DFT results

compound	symmetry	case	method	volume [Å³/atom]	experiment
TaMo3S8	P-6m2	-1% biaxial strain in the (0001) plane	r2SCAN+D3(BJ)	18	-
Ni$_3$Pd$_4$Co$_3$	Cm	-	PET-OMat-S (machine-learned potential)	13	-
Ti2N2O	Cmc21	-	RPBE	17	-
BiSbSe$_2$Te	R3m	-	PET-OMAD-S+D3(BJ) (machine-learned potential)	27	-
4H-carborundum	-	-0.5% biaxial strain parallel to (0001)	PET-OMAD-S (machine-learned potential)	10	unstrained SiC (24-layer polytype, R3m): volume 10.37 Å³/atom (diffraction)
TiHfPb$_2$O$_6$	P4/mmm	-	DFT-LDA	13	-
VTi$_2$HfO$_8$	Pmmm	[001] axis strained uniaxially by +2%	DFT (PBE)	11	-
Al$_4$In$_2$NSb$_5$	P3m1	at a pressure of 1.5 GPa	MACE-MPA-0 (machine-learned potential)	28	-